Calculated properties

Calculations on Sn2Hf3N2 (0001) in #166 with r²SCAN yield a surface energy σ of 0.42 J/m^2. Calculations on Th2Y2CaSe8 in #166 with r2SCAN+rVV10 yield a volume per atom of 30.3 A^3/atom. Calculations on Be3Se2S in Cmc21 with HSE yield a calculated Eg (direct) of 4.22 eV. With r2SCAN+rVV10, we obtain for B-Ta2O5 in C2/c an elongation ratio of the Wulff shape of 1.21, a flatness of the crystal's equilibrium form of 1, a percentage of total facet area from the dominant form in the equilibrium morphology of 29 %, an average surface energy of the equilibrium crystal shape of 1.33 J/m^2, a nanoparticle formation energy (size 5 nm) of -3.004 eV/atom and an equilibrium crystal shape (ECS) sphericity Ψ of 0.92. With r²SCAN, we obtain for NiTiH3 in #63 a crystal density of 5.35 g/cm3, an E_hull (compound itself excluded from the hull) of -11 meV atom⁻¹, a cohesive energy of 3.62 eV/atom and a DOS at EF of 0.32 per eV per atom. Calculations on Ac2Se3 (001) in #122 with r²SCAN yield an ionization potential (semilocal DFT) of 4.71 eV and a depth of the conduction band minimum below the vacuum level in semilocal DFT of 2.38 eV. With HSE, we obtain for AuTlS2 in #127 a magnetic moment of 0.00 Bohr magnetons per atom. Calculations on IrLiO4 in #65 with r²SCAN yield an enthalpy of formation of -0.98 eV/atom. Calculations on NiCo (0001) in #166 (slab: large) with the study of adsorption in BEEF-vdW (on RPBE's structures) yield a BEEF-vdW ensemble uncertainty in the O adsorption energy of 0.19 eV. With r²SCAN, we obtain for Sn8BeLa16Ca7O48 in #1 a magnetic moment of 0.00 Bohr magnetons per atom. With r²SCAN, we obtain for low-temperature phase MnBi in P63/mmc a maximum local magnetic moment of 4.13 μB, a saturation magnetic polarisation Js of 0.95 T, an abs(P(EF)) of 24 % and an energy by which FM order is favored over the best competing order of 98 meV per magnetic atom. Measurements on it find an ordered moment of 3.9 μB (for Mn, at 5 K, by neutron diffraction, on a single crystal) and a saturation magnetisation of 0.779 T (NiAs type, 290 K). With r²SCAN, we obtain for AlOsRu6Zr6 (14-50) in #148 a surface energy σ of 2.40 J/m^2. With r2SCAN+rVV10, we obtain for CaBaSi2N4 (100) in #14 an ionization potential (semilocal DFT) of 1.54 eV and a depth of the conduction band minimum below the vacuum level in semilocal DFT of -2.20 eV. With r²SCAN, we obtain for In2BiO3F3 (011) in #14 a surface energy σ of 0.61 J/m^2. Calculations on Al5GeP4 in #160 with GGA-PBEsol yield a modulus of rigidity of 32 GPa and a Young's modulus of elasticity of 85 GPa. With r2SCAN+rVV10, we obtain for Y2PtTe2 in Pn-3m a volume per atom of 27.7 A^3/atom.